DFT results

With r²SCAN, we obtain for Hf16O31Te (P1) an energy of formation of -3.60 eV per atom. With PBE0, we obtain for CeTi2O6 (C2/m) a calculated band gap of 4.61 eV. When it is measured, the band gap is 2.7 eV. Calculations on YAsTe (#129) with a learned potential, on slabs that it relaxed and DFT didn't yield a mean surface energy of the equilibrium shape, from slabs that a learned potential relaxed and DFT didn't of 0.62 J/m², a share of the equilibrium shape on its main form of face, from slabs that a learned potential relaxed and DFT didn't of 52 %, a flatness of the equilibrium shape, from slabs that a learned potential relaxed and DFT didn't of 1.87, an elongation of the equilibrium shape, from slabs that a learned potential relaxed and DFT didn't of 1 and a sphericity of the equilibrium shape, from slabs that a learned potential relaxed and DFT didn't of 0.83. With HSE, we obtain for MgGa4GeP6 (C222) a calculated band gap of 1.92 eV. Calculations on Bi2Ge3Te6 (#166) with r²SCAN+rVV10 yield a volume of 30.2 Å³ per atom. When Bi2Ge3Te6 (R3m) is measured, the volume is 28.37 Å³/atom (diffraction). With r²SCAN+rVV10, we obtain for Ge2P2Se6 (#148) a density of 4.52 g/cm³, an energy above competing phases of 58 meV/atom and a cohesive energy of 3.29 eV/atom. In the lab, Ge2P2Se6 (amorphous) shows a density of 3.9 g/cm³ (glass). With the study of doping limits (r²SCAN+rVV10, against HSE06's band edges), we obtain for In2Ge2TeSe (#160) a p-type doping limit above the valence-band top of -0.53 eV and a n-type doping limit below the conduction-band bottom of -0.68 eV. With r²SCAN, we obtain for Hf2TaAlC2 (P63/mmc) an energy of formation of -0.81 eV per atom. Calculations on the (001) surface of Cu2Mo4O13 (P-1) with r²SCAN yield a surface energy of 0.31 J/m². Calculations on Rh2PdGa4 (#123) with BEEF-vdW yield an energy of formation of -0.52 eV per atom. Calculations on Sr4Te3 (#166) with r²SCAN yield a shear modulus of 14 GPa and a Young's modulus of 35 GPa. With r²SCAN, we obtain for NaNiGa2Ge (#107) a volume of 17.5 Å³ per atom. With r²SCAN+rVV10, we obtain for K2PtAg3 (#194) a bulk modulus of 56 GPa. Calculations on magnesium metavanadate (#15) with r²SCAN yield a density of 3.04 g/cm³, an energy above competing phases of -12 meV/atom and a cohesive energy of 5.80 eV/atom. With HSE, we obtain for magnesium telluride (#223) a calculated least direct gap of 3.01 eV and a calculated band gap with spin-orbit coupling of 2.89 eV. Measurements on MgTe (F-43m) find a band gap of 3.6 eV. Measurements on MgTe (phase not stated) find a band gap of 3.5 eV (approximate). Calculations on magnesium sulfide (#194) with HSE yield a net moment of 0.00 μB per atom. With r²SCAN+rVV10, we obtain for Sr16Te15 (#229) (spin-unpolarized) an energy of formation of -1.95 eV per atom. Calculations on a neutral Cu vacancy in Zr3CuS (Cmcm) (Cu-rich) with r²SCAN yield a defect formation energy of 1.20 eV. Calculations on ScFe4P2 (#136) with r²SCAN yield a largest atomic moment of 2.61 μB, a magnetisation of 1.27 T, a size of the spin polarisation at Fermi level of 44 % and a lead of parallel spins over the best other order of 36 meV per magnetic atom. Calculations on Ba5Sn3O (#140) with r²SCAN+rVV10 yield an energy of formation of -1.24 eV per atom. Calculations on La9Ni38 (#166) with r²SCAN yield a density of 8.46 g/cm³, an energy above competing phases of 19 meV/atom, a cohesive energy of 4.74 eV/atom and a states at Fermi level of 0.70 per eV per atom. With r²SCAN, we obtain for a (01-12)-oriented UTe15O48 surface (#148) a surface energy of 1.28 J/m². With r²SCAN+rVV10, we obtain for KCuRh2Se4 (#160) a net moment of 0.00 μB per atom. Calculations on a (010)-oriented InAs3O9 surface (#9) with r²SCAN yield a surface energy of 1.25 J/m². Calculations on SrYScO4 (#62) with DD-RSH-CAM with spin-orbit coupling yield a calculated band gap of 6.53 eV. Calculations on Cs2Ag3Cu3Ge8Si6S24 (R3) with HSE yield a calculated band gap of 3.10 eV. With r²SCAN+U, we obtain for Ti3Re2O10 (#136) a net moment of 0.00 μB per atom. Calculations on Zr9Ti3C11 (#8) with r²SCAN yield an energy of formation of -0.95 eV per atom. With vdW-DF3-opt2, we obtain for CaMoS4 (C2/m) a density of 2.81 g/cm³ and an energy above competing phases of 276 meV/atom. With r²SCAN, we obtain for Ti2CO (R-3m) a bulk modulus of 239 GPa. With r²SCAN, we obtain for β-bismuth oxide a density of 8.91 g/cm³, an energy above competing phases of 8 meV/atom and a cohesive energy of 3.89 eV/atom. Experimentally, it has a density of 9.14 g/cm³ (β, tetragonal). Experimentally, Bi2O3 (P21/c) has a cohesive energy of 1735.6 kJ/mol (298 K, enthalpy of atomisation at 298.15 K). Calculations on KSbO3-type La3Ir3O11 with r²SCAN (remark: the magnetic order is undecided) yield a net moment of 0.03 μB per atom.